Computed values

We ran WC on Ag3In (10-10) (space group No. 194) (10.2 Å film) and found that its calculated band gap is 0.00 eV.
When TiTaFeCo (space group No. 216) is calculated with r²SCAN+rVV10, the calculated band gap is 0.00 eV.
When TaVIrCo2 (space group No. 65) is calculated with LDA, the calculated band gap is 0.00 eV.
We ran PBEsol on Pd3AgCu2 (space group No. 164) and found that its calculated band gap is 0.00 eV.
When a 2D sheet of molybdenum ditelluride (space group No. 11) (1 layer) is calculated with HSE06+D3(BJ), the calculated band gap is 0.00 eV. In the lab, MoTe2 (P21/m) shows a band gap of 0.01 eV (film, 1 layer, Arrhenius fit of resistance near charge neutrality).
When In2AlSb3 (100) (space group No. 59) (7.5 Å film) is calculated with HSE06, the calculated band gap is 0.00 eV.
When Cs4Rb4TeSe3 (space group No. 107) is calculated with GW (G0W0 from HSE06), the calculated band gap is 3.36 eV.
When Hf4CN3 (space group No. 123) is calculated with PBEsol, the calculated band gap is 0.00 eV.
When In3Ga2P5 (space group I-4m2) is calculated with HSE06, the calculated band gap is 1.76 eV.
We ran r²SCAN+D3(BJ)-ATM on Ti3Ru2 (110) (space group No. 123) (4.3 Å film) and found that its calculated band gap is 0.00 eV.
When Li4CuNCl2 (010) (space group No. 71) (14.7 Å film) is calculated with PBEsol (remark: doubtful: the gap is so narrow that the bands may be crossed or inverted), the calculated band gap is 0.03 eV.
When a (001) film of CsF2 (about 11 Å thick) is calculated with r²SCAN, the calculated band gap is 0.00 eV.
We ran B1WC on Cu4Mg2TiSnS2Te6 (space group No. 8) and found that its calculated band gap is 1.39 eV.
We ran HISS on a 2D sheet of Cu2SnCl6 (space group No. 146) (1 layer) and found that its calculated band gap is 3.17 eV.
When K2AgVSe4 (100) (space group No. 70) (5.9 Å film) is calculated with HSE06, the calculated band gap is 1.04 eV.
When the (11-20) surface of SrRhO6I (space group P312) (10.4 Å film) is calculated with HSE06, the calculated band gap is 2.51 eV.